First-principles data

Ca2ScVO6 (P21/c) was studied in CHGNet 0.3.0 (machine-learned potential), where its cell volume per atom equals 12 Å³/atom.

Within rSCAN, Ge2 Pd1 Pt1 (Pmn21, No. 31) (lattice parameters set to PdNiGe2 values) is found to have a DOS within ~0.2 eV of E_F of 0.242 states/eV per atom.

Within SevenNet-0 (machine-learned potential), Hf3Mo3C2N4 (P-3m1) is found to have a C44 of 76.49 GPa, a ν_H of 0.344, a v_L (polycrystal) of 5.752 km s⁻¹, a polycrystalline transverse sound velocity of 2.805 km s⁻¹ and a θ_D from the mean sound velocity of 416.9 K.

Cd6S3Se2Te (P2/m) was studied in PBEsol, where its mean Cd-site bond distance (CN = 6) equals 2.822 Å.

Within optB88-vdW, La2CdS4 (Fd-3m) is found to have a C44 of 20.78 GPa, a ν_H of 0.355, a v_L (polycrystal) of 4.338 km s⁻¹, a polycrystalline transverse sound velocity of 2.055 km s⁻¹ and a θ_D from the mean sound velocity of 223.1 K.

Within PBE+D3(BJ), ordered InSe0.5S0.5 (P3m1, No. 156) (at a pressure of 4.5 GPa) is found to have a change in cell volume of -10.36 %.

Within GFN1-xTB (tight binding), Ti4C3N (R-3m) (-1% biaxial strain in the (0001) plane) is found to have a cell volume per atom of 10 Å³/atom.

Cu6 W1 Zr1 (Pmm2, No. 25) was studied in EAM (force field), where its bulk elastic modulus equals 101 GPa.

Within r2SCAN, ordered Al0.5In0.5N (Cm, No. 8) (under biaxial strain of +1.5% in the (001) plane) is found to have a lowest ω_opt(Γ) (< 0 if imaginary) of 99.28 cm-1, a mean electronic dielectric constant ε_∞ of 5.623 and a n_avg (long-wavelength limit, mean over directions) of 2.371.

When RuAl (Pm-3m) is measured, the volume is 13.39 Å³/atom (diffraction). B2 RuAl was studied in r²SCAN+rVV10, where its cell volume per atom equals 13 Å³/atom.

A 2D sheet of S1 Se1 W1 (ε_biax = +1.6% in plane) was studied in PBE, where its lowest ω_opt(Γ) (< 0 if imaginary) equals 194.6 cm-1.

Within vdW-DF2, CsCl-type NiGa (under biaxial strain of -3% in the (110) plane) is found to have a DOS within ~0.2 eV of E_F of 0.512 states/eV per atom, a Fermi velocity averaged over the Fermi surface of 6.194 10⁵ m/s, a strain energy of 10.71 meV per atom and an average of the two in-plane principal stresses (tension taken as positive) of -4.476 GPa.

Within PBE, ordered Hf0.25Zr0.75O2 (I-42m, No. 121) (under biaxial strain of -1.6% in the (110) plane) is found to have a cell volume per atom of 11 Å³/atom.

Hf1 O6 Sn1 Sr2 (P4/mmm, No. 123) was studied in PBEsol, where its formation energy per atom equals -2.8 eV per atom.

In experiments on Mn3 Pt1 (Pm-3m), the ordered moment is 3 μB (for Mn, give or take 0.3, at 77 K, by neutron diffraction, on a powder). Within PBEsol, Mn3 Pt1 (Pm-3m, No. 221) (remark: not the ground state) is found to have a C44 of 249.1 GPa, a largest local spin magnetic moment μ_spin of 0.567 Bohr magnetons, a ν_H of 0.229, a v_L (polycrystal) of 6.543 km s⁻¹, a polycrystalline transverse sound velocity of 3.878 km s⁻¹ and a θ_D from the mean sound velocity of 565.2 K.

Within PBE, Li2 O6 P1 Ta1 (R3, No. 146) is found to have a theoretical density of 5.354 g/cm^3, a mean NN distance of 1.823 Å, a cell parameter a of 4.967 Å, a c-axis length of 14.01 Å and a mean P-site bond distance (CN = 6) of 1.744 Å.

Within HSE06, Ba1 Nb1 O6 Sc1 Sr1 (P4/nmm, No. 129) (under uniaxial strain of -3.6% in the [110] direction) is found to have a calculated minimum direct band gap of 1.904 eV.

ordered In0.5Ga0.5S (R3m, No. 160) (lattice parameters set to InGaSe2 values) was studied in HSE06@PBE, where its calculated E_g equals 1.0 eV.

zinc-blende ZnS (F-43m) was studied in PBE+D3(BJ), where its energy difference ΔE with respect to the R3m phase equals -1.65 meV per atom.

Bi3Sb (Pm) was studied in PBEsol, where its cell parameter a equals 4.648 Å, its cell parameter along the b axis equals 4.468 Å, its c-axis length equals 6.461 Å, its theoretical density equals 9.278 g/cm^3, its mean NN distance equals 3.014 Å and its conventional unit-cell parameter β equals 93.06 deg.

As measured, Rh1 Ti1 (P4/mmm) has a volume of 14.60 Å³/atom (diffraction). Rh1 Ti1 (P-6m2, No. 187) was studied in revPBE, where its cell volume per atom equals 16 Å³/atom.

WMo3S8 (Pm) was studied in r²SCAN+rVV10 (remark: doubtful: it includes the strain energy of another functional's geometry), where its formation energy per atom equals -0.9 eV per atom.

Within PBE, K1 La1 O6 Ti2 (Pmm2, No. 25) (remark: doubtful) is found to have a reciprocal of the direction-averaged inverse hole effective mass of 1.323 mₑ.

Within r²SCAN+rVV10, Bi1 O6 Sn2 Ta1 (Amm2, No. 38) (remark: doubtful) is found to have a reciprocal of the direction-averaged inverse hole effective mass of 0.720 mₑ.